Crystal  Symmetry  System  Method  Remark  Highest Γ-point phonon frequency [1/cm]  experimental value
rhombohedral S  -  at 1 GPa  PET-OMAD-S+D3(BJ) (machine-learned potential)  without LO-TO splitting  444  S (R-3) at ambient pressure: highest zone-centre phonon 471 cm⁻¹ (183 K, Raman)
LiBSe2  I-42d  -  PET-OMat-S (machine-learned potential)  without LO-TO splitting  587  -
C5H4Br2OS2  C2/c  -  rVV10  without LO-TO splitting  3113  -
Pt3Ni5  P4/mmm  -  EAM (force field)  without LO-TO splitting  281  -